DFT results

[PBEsol] TiZr4HfN6 (#8), (100) plane strained biaxially by -1.2%: density of states within about 0.4 eV of the Fermi level = 0.295 states/eV per atom
[LDA] CuSnO2 (P4mm) (remark: doubtful: it relaxed to a cell whose proportions differ from the given one's by over 8%): energy of formation = -1.02 eV per atom
[PBE] YAlO3 (Imma), +0.75% uniaxial strain along [001]: volume = 10.4 Å³ per atom [experimental value: unstrained YAlO3 (P63/mmc): volume 12.34 Å³/atom (diffraction)]
[PBEsol] CaAl2HfO6 (Imm2), -1.2% uniaxial strain along [100]: hole mass (harmonic mean over directions) = 1.099 m_e, energy relative to the unstrained cell = 1.421 meV/atom, uniaxial stress, positive in tension = -3.565 GPa